Computed values

CrSe2 (P-3m1) | LDA | density of states within about 0.2 eV of the Fermi level 0.620 states/eV per atom | mean Fermi velocity 3.410 10⁵ m/s | spin polarisation near the Fermi level 75.18 % | largest spin moment on one atom 2.283 μB
NiO (R-3m) | CHGNet 0.3.0 (machine-learned potential) | volume 9.4 Å³/atom; vs measured: NiO (Fm-3m): volume = 9.11 Å³/atom (diffraction)
ZrNbGe2Si2 (C2) | LDA | computed band gap 0.00 eV
CaZnTi2O6 (P4/mmm) | PBEsol | volume 11.2 Å³/atom
Eu2Mn9Ru5 (I-42m) | PBE+U | net magnetic moment 0.56 μB/atom
TaNbRu2 (P4/mmm) | PET-OMat-S (machine-learned potential) | bulk modulus 225 GPa
ZrSiS (P4/nmm), (110) plane strained biaxially by +1.6% | PW91 | lowest optical phonon at the zone centre (negative if imaginary) 124.3 cm⁻¹
TaRuSi (Ima2), +2% biaxial strain in the (001) plane | PBEsol | density of states within about 0.4 eV of the Fermi level 0.689 states/eV per atom | energy relative to the unstrained cell 13.07 meV/atom | mean in-plane stress, positive in tension 7.216 GPa